Compound & Symmetry & System & experiment & Functional & Remark & Result \\
\hline
SrZnAsO & P-3m1 & - & - & r²SCAN & - & one-dimensional √⟨u²⟩ for Sr at 0 K 4.0 pm; one-dimensional √⟨u²⟩ for Sr at 300 K 9.2 pm \\
Ga4SnS7 & Pc & - & volume = 22.91 Å³/atom (293 K, diffraction) & r²SCAN & - & mean atomic volume 23.5 A^3/atom \\
BaB2Se6 & Cmce & 300 K & - & r²SCAN & - & lattice thermal conductivity along the a axis within a single 100 nm grain 0.59 W/m-K; phonon thermal conductivity in the b direction inside one 100 nm grain 0.62 W/m-K; lattice contribution to the thermal conductivity along c within one grain of size 100 nm 0.14 W/m-K \\
Nb2Rh2GaSb & I-42d & - & - & r²SCAN & - & static dielectric constant κ 31.0 \\
Ba3Al2P4 & Pnma & electrons & - & r2SCAN with spin–orbit coupling & - & Seebeck coefficient at 600 K and a carrier concentration of 1e+18 cm⁻³ -663 μV K⁻¹; Seebeck coefficient at 600 K and a carrier concentration of 1e+19 cm⁻³ -465 μV K⁻¹; Seebeck coefficient at 600 K and a carrier concentration of 1e+20 cm⁻³ -274 μV K⁻¹; Seebeck coefficient at 600 K and a carrier concentration of 1e+21 cm⁻³ -104 μV K⁻¹ \\
half-Heusler TbNiSb & F-43m & - & - & r²SCAN & - & first moment of the normalized terbium partial phonon density of states 121 1/cm; first moment of the normalized nickel partial phonon density of states 155 1/cm; first moment of the normalized antimony partial phonon density of states 137 1/cm \\
InPSeS3 & P1 & holes & - & r2SCAN with spin–orbit coupling & - & maximum S²σ/τ at 300 K for abs(S) ≥ 100 μV/K 4.1 ×10¹⁰ W/(m K² s) \\
GaSeS & P1 & - & - & r2SCAN+rVV10 & without LO-TO splitting & top zone-centre optical mode 399 1/cm \\
Ce(IO3)4 & P42/n & - & - & r2SCAN+rVV10 and r2SCAN & - & wavenumber of the most intense infrared band 673 1/cm; IR intensity of the most intense mode 3994 km/mol; total infrared absorption intensity 13813 km/mol; highest longitudinal-optic (LO) polar mode frequency 830 1/cm \\
TiGe2O6 & C2/c & 600 K & - & r²SCAN & - & lattice thermal conductivity along the a axis within a single 100 nm grain 1.5 W/m-K; phonon thermal conductivity in the b direction inside one 100 nm grain 1.6 W/m-K; lattice contribution to the thermal conductivity along c within one grain of size 100 nm 2.3 W/m-K \\
TeO2 & C2 & - & - & r²SCAN & signs depend on the cell's orientation & SHG tensor component d23 5.44 pm/V; SHG tensor component d22 5.33 pm/V; SHG tensor component d16 4.01 pm/V; SHG tensor component d14 -0.20 pm/V \\
Ag2CdSnTe3S & Cm & holes & - & r2SCAN with spin–orbit coupling & The undoped crystal's own electrons and holes change the coefficient by 10 μV/K or more up to 10¹⁸ per cm³ at 300 K, up to 10¹⁹ at 600 K and up to 10²⁰ at 900 K, and the second set's often at heavier doping and lower temperature too. Those values, of which some even have their sign reversed, hang on the gap, and on giving electrons and holes the same relaxation time. r2SCAN usually makes a gap too narrow. HSE06 gives these bands a gap of 0.57 eV & Seebeck coefficient at 900 K and a carrier concentration of 1e+18 cm⁻³ -73 μV K⁻¹; Seebeck coefficient at 900 K and a carrier concentration of 1e+19 cm⁻³ 55 μV K⁻¹; Seebeck coefficient at 900 K and a carrier concentration of 1e+20 cm⁻³ 260 μV K⁻¹; Seebeck coefficient at 900 K and a carrier concentration of 1e+21 cm⁻³ 125 μV K⁻¹ \\
KPt2S3 & R-3m & electrons & - & r2SCAN with spin–orbit coupling & - & Seebeck coefficient at 300 K and a carrier concentration of 1e+18 cm⁻³ -527 μV K⁻¹; Seebeck coefficient at 300 K and a carrier concentration of 1e+19 cm⁻³ -331 μV K⁻¹; Seebeck coefficient at 300 K and a carrier concentration of 1e+20 cm⁻³ -151 μV K⁻¹; Seebeck coefficient at 300 K and a carrier concentration of 1e+21 cm⁻³ -42 μV K⁻¹ \\
NbH & Cccm & - & - & r²SCAN & - & highest phonon energy ħω_max 180 meV \\
La3YV4O16 & C222 & - & - & r²SCAN & - & √⟨u²⟩ per Cartesian component for La at 0 K 0.033 Å; √⟨u²⟩ per Cartesian component for Y at 0 K 0.037 Å; √⟨u²⟩ per Cartesian component for V at 0 K 0.038 Å; √⟨u²⟩ per Cartesian component for O at 0 K 0.063 Å \\
Be2Sn2As3P & C2 & - & - & r²SCAN & - & calculated smallest direct gap 1.20 eV; calculated E_g^SOC 0.90 eV \\